DFT results

IrFeP [Amm2]
functional: MACE-MPA-0 (machine-learned potential)
mean atomic volume: 13 Å³ per atom

SnSSe [P63mc], +1.6% isotropic strain within the (0001) plane
functional: PBE+D3(BJ)
remark: doubtful
static dielectric constant: 20

InBSb2 [P3m1]
functional: SCAN
DOS within ~0.2 eV of EF: 0.225 states/eV per atom
avg. Fermi velocity vF: 4.627 10⁵ m/s

BeCd4Zn3Te8 [Pm], -2% biaxial strain in the (100) plane
functional: DFT-LDA
mean atomic volume: 28 Å³ per atom

SnSi2Ge3 [I-4m2], +0.75% biaxial strain in the (001) plane
functional: GGA-PBE
minimum optical phonon frequency ω_min at the Γ point (imaginary modes negative): 63.07 cm^-1

Hf3CeSi4 [Pm]
functional: GGA-PBEsol
mean atomic volume: 18 Å³ per atom

TaHfC2 [P4/mmm], pressurized to 10 GPa
functional: GGA-PBE
remark: without LO-TO splitting
maximum zone-center phonon frequency (no LO-TO splitting): 656 cm^-1

InGa3P3As [Cm]
functional: optB88-vdW
mean atomic volume: 23 Å³ per atom

Al3CuNi2 [P4mm]
functional: MACE-MPA-0 (machine-learned potential)
minimum optical phonon frequency ω_min at the Γ point (imaginary modes negative): 126.9 cm^-1

MnB2 [P6/mmm]
functional: GGA-PBEsol
remark: not the ground state
total magnetic moment per atom: 0.6 μB/atom
measured: saturation moment per atom 0.0833 μB (AlB2 type, bulk magnetic measurements)

HfSi2O6 [C2]
functional: SevenNet-l3i5 (machine-learned potential)
mean atomic volume: 16 Å³ per atom

Ag2Mn3NbO8 [C2/m]
functional: r²SCAN
total magnetic moment per atom: 0.3 μB/atom

AlIn [R-3m], pressurized to 4 GPa
functional: GGA-PBEsol
DOS within ~0.2 eV of EF: 0.418 states/eV per atom
avg. Fermi velocity vF: 13.93 10⁵ m/s

Zr2TaTiSe8, sheet
functional: DFT-LDA
remark: doubtful
workfunction: 5.3 eV

GaN [P63/mmc]
functional: rev-vdW-DF2
elastic constant C11: 335.1 GPa
elastic constant C12: 215.4 GPa
elastic constant C13: 0.69 GPa
elastic constant C33: 18.17 GPa
elastic constant C44: -2.41 GPa

LaAlS3 [I-4m2]
functional: PET-OMat-S+D3(BJ) (machine-learned potential)
ΔEf: -1.6 eV/atom

VNb4TiN6 [Pmm2], pressurized to 8 GPa
functional: r²SCAN
cell length a: 3.027 angstrom
unit cell dimension b: 4.314 angstrom
c: 9.191 angstrom
ρ: 7.673 g/cm^3
mean NN distance: 2.124 angstrom
minimum first-shell coordination distance d_min of V: 2.068 angstrom

AlH3 [R-3c], at 1.5 GPa
functional: PET-MAD-S 1.6+D3(BJ) (machine-learned potential)
mean atomic volume: 8 Å³ per atom
measured: AlH3 (Pnnm) at ambient pressure: volume 9.52 Å³/atom (293 K, diffraction)

HfGeO4 [P-421m], +2.4% isotropic strain within the (001) plane
functional: revTPSS
reciprocal of the direction-averaged inverse hole effective mass: 1.947 mₑ
E_strain: 12.95 meV/atom
mean biaxial stress (tension positive): 7.800 GPa

PtTiSi2 [Pmn21], -3% isotropic strain within the (100) plane
functional: GGA-PBE
cell length a: 4.186 angstrom
unit cell dimension b: 5.487 angstrom
c: 4.957 angstrom
ρ: 8.725 g/cm^3
mean NN distance: 2.511 angstrom
minimum first-shell coordination distance d_min of Ti: 2.538 angstrom

Al3P2As [Cm]
functional: GGA-PBEsol
mean atomic volume: 21 Å³ per atom

Nb3W3Co6Cu [Cm]
functional: PET-OMat-S (machine-learned potential)
remark: without LO-TO splitting
maximum zone-center phonon frequency (no LO-TO splitting): 356 cm^-1

AlCo2VO6 [R3]
functional: r²SCAN
remark: doubtful: it includes the strain energy of another functional's geometry
ΔEf: -2.1 eV/atom

CoLaO3 [Imma]
functional: GGA-PBE
DOS within ~0.2 eV of EF: 0.787 states/eV per atom
spin polarisation of the electronic states near the Fermi level: -69.76 %
largest local magnetic moment (spin contribution): 1.152 μ_B

AuVO2 [Ama2]
functional: PBE+U
ΔEf: -1.7 eV/atom

FeRuSe4 [P2/m]
functional: PBEsol+U
remark: without LO-TO splitting
maximum zone-center phonon frequency (no LO-TO splitting): 310 cm^-1

Nb4Ta2AsP5 [Cm], ε_[010] = +1%, uniaxial
functional: r²SCAN
distance from tantalum to the furthest atom in its first coordination sphere: 2.608 angstrom
mean transverse strain ε_trans: -0.340 %

Nb2S3Se [P-6m2], ordering with P3m1 symmetry, 15% of pairs unlike
functional: PBE+D3(BJ)
mean atomic volume: 19 Å³ per atom

Li2VSe2 [I222]
functional: GGA-PBE
DOS within ~0.4 eV of EF: 0.410 states/eV per atom
spin polarisation of the electronic states near the Fermi level: 50.13 %
largest local magnetic moment (spin contribution): 1.915 μ_B

alpha-Cr2O3, +1% isotropic strain within the (0001) plane
functional: GGA-PBEsol
mean atomic volume: 9 Å³ per atom
measured: unstrained Cr2O3 (R-3c): volume 9.64 Å³/atom (298 K, diffraction)

MoSe2, two-dimensional crystal, in-plane εxx = εyy = -1%
functional: GGA-PBEsol
ionization energy: 5.3 eV

Hg11Ga4P4Cl16 [C2/m], -1% uniaxial strain along [001]
functional: r2SCAN+D4
me*: 0.65 mₑ